Simulation summary

At the LDA level, MnFe₂Pd₄Pt₅ [Pmm2, orthorhombic] (in the MnFe₂Pd₄Ni₅ lattice) shows a calculated E_gap of 0.0 eV.
At the PBE+D2 level, SnPTe₃ [C2/m, monoclinic] (remark: doubtful) shows an electronic density of states near the Fermi level (within about 0.2 eV) of 0.183 states/eV per atom.
According to LAK, TbO₂ [Fm-3m, cubic] (in the PrO₂ lattice) has a magnetic moment per atom of 2.3 μB/atom.
According to HSE06@PBE, CaAu₂O₄ [I4₁/a, tetragonal] (in the SrAu₂O₄ lattice) has a calculated minimum vertical band gap of 3.205 eV.
According to r2SCAN, Ni3Au3Sn2 [Pm] (remark: doubtful: it includes the strain energy of another functional's geometry) has a formation energy of 0.0 eV atom⁻¹.
At the r2SCAN level, hcp Al [P6₃/mmc, hexagonal] (under biaxial strain of -1% in the (0001) plane) shows a wavenumber of the lowest-lying optical phonon at the Brillouin zone centre (negative if imaginary) of 158.7 1/cm.
At the PBE+U level, Ba₈EuB₆N₁₂ [Pm-3m, cubic] shows a formation energy of -1.2 eV atom⁻¹.
According to WC, TaZrTi₂O₈ [Cmm2, orthorhombic] has a maximum spin magnetic moment on a single atom of 0.322 μB.
According to PBEsol, tetragonal PbTiO3 [P4mm] (+3% biaxial strain in the (001) plane) has a relative permittivity ε_r (electronic contribution, averaged over directions) of 7.630 and an isotropically averaged refractive index n(λ → ∞) of 2.762. In experiments on unstrained PbTiO3 (P4mm), the electronic permittivity is 7 (300 K) and the refractive index is 2.6977 (at 589 nm).
According to LDA, SnGeSe2 [Pmc21] (+2% uniaxial strain along [100], other dimensions held) has a calculated minimum vertical band gap of 0.757 eV.
According to PBE, alpha-NaAlO₂ (in the CuAlO₂ lattice) (remark: without LO-TO splitting) has a maximum zone-center phonon frequency (no LO-TO splitting) of 796 1/cm.
At the PW91 level, half-Heusler MgCuBi [F-43m, cubic] (under biaxial strain of +2.25% in the (110) plane, other dimensions fixed) shows a calculated E_gap of 0.0 eV.
According to PBE, Sc2InN3 [P-3m1] has a c13 of 89.24 GPa, a c33 of 366.9 GPa, a c44 of 91.27 GPa, a VRH Poisson's ratio of 0.245, a longitudinal sound velocity v_l (polycrystalline) of 7.712 km s⁻¹ and a speed of sound (shear waves, polycrystal) of 4.479 km s⁻¹.
At the PET-MAD-S 1.6+D3(BJ) (machine-learned potential) level, chalcopyrite AgGaSe2 [I-42d] shows a cell volume per atom of 24 Å³ per atom. Experimentally, it has a volume of 24.26 Å³/atom (diffraction).
According to AM05, antifluorite Mg2Sn [Fm-3m] (remark: without LO-TO splitting) has a maximum zone-center phonon frequency (no LO-TO splitting) of 216 1/cm. As measured, it has a highest zone-centre phonon of 221 cm⁻¹ (antifluorite, ceramic, 300 K, Raman spectroscopy).
According to PBE+D3(BJ), BiF5 [I4/m] (remark: without LO-TO splitting) has a maximum zone-center phonon frequency (no LO-TO splitting) of 559 1/cm. Experimentally, BiF5 (I4/m) has a highest zone-centre phonon of 618 cm⁻¹ (powder, 293 K, infrared spectroscopy).
At the PBE level, PdPtNi₂O₄ [C2/m, monoclinic] (under biaxial strain of +1.2% in the (100) plane) shows an electronic density of states near the Fermi level (within about 0.2 eV) of 0.677 states/eV per atom.
At the PBEsol level, Y₂STe₂ [P-6m2, hexagonal] shows a calculated minimum vertical band gap of 1.458 eV.
According to PBE, Li₂TaNbO₆ [R3, rhombohedral] (under biaxial strain of +1% in the (0001) plane) has a strain perpendicular to the (0001) plane of -0.265 %.
At the PBE level, Pb₂GeSe₃ [P-3m1, trigonal] (remark: doubtful: the gap is so narrow that the bands may be inverted) shows an average electron effective mass of 0.11 m₀.
At the rigid-ion Morse (force field) level, Sc2ZnO4 [R3m] shows a wavenumber of the lowest-lying optical phonon at the Brillouin zone centre (negative if imaginary) of 117.6 1/cm.
At the PBEsol level, wurtzite InN [P63mc] (+3% biaxial strain in the (10-10) plane) shows a cell volume per atom of 16 Å³ per atom. In the lab, unstrained InN (P63mc) shows a volume of 15.39 Å³/atom (diffraction).
According to PBEsol, RbAlO₂ [Fd-3m, cubic] (in the KAlO₂ lattice) (remark: doubtful) has a harmonic mean of the directional hole effective masses of 1.701 m₀.
According to LDA, alpha-GeTe [R3m] has a cell volume per atom of 26 Å³ per atom. Experiment gives GeTe (Fm-3m) a volume of 26.81 Å³/atom (diffraction).
According to r2SCAN, V6AsN2 [P312] (remark: doubtful: it includes the strain energy of another functional's geometry) has a formation energy of -0.6 eV atom⁻¹.
According to PBE+U, CsNi₂As₆O₁₈ [Cm, monoclinic] has a magnetic moment per atom of 0.1 μB/atom.
At the PBE+U level, KVO3 [Pbcm] shows a cell volume per atom of 17 Å³ per atom. Measurements on KVO3 (Pbcm) find a volume of 15.87 Å³/atom (diffraction).
At the AM05 level, rutile GeO₂ (remark: doubtful: it includes the strain energy of another functional's geometry) shows a relative energy vs. the P6222 polymorph of -102.5 meV atom⁻¹.
According to LDA, Cd4SSeTe2 [P3m1] (P3m1 order with 30% unlike pairs) (remark: doubtful: it includes the strain energy of another functional's geometry) has an energy measured from that of the P3m1 ordering with an unlike-pair fraction of 20% of 1.346 meV atom⁻¹.
At the SCAN level, 3C-GaP shows a cell volume per atom of 20 Å³ per atom. When it is measured, the volume is 20.24 Å³/atom (diffraction).
According to LDA, MoWTe4 [P-6m2] has an average electron effective mass of 0.46 m₀.
At the PBE+D3(BJ) level, Ga2TeSe [P-3m1] (-2.4% uniaxial strain along [0001]) shows a unit cell dimension a of 3.946 Å, a cell parameter along the c axis of 15.87 Å, a D_calc of 5.370 g/cc, a nearest-neighbor distance averaged over all atoms of 2.511 Å, a shortest bond length from Se to its first coordination sphere of 2.526 Å and a longest center-to-vertex distance in the Se coordination polyhedron of 2.526 Å.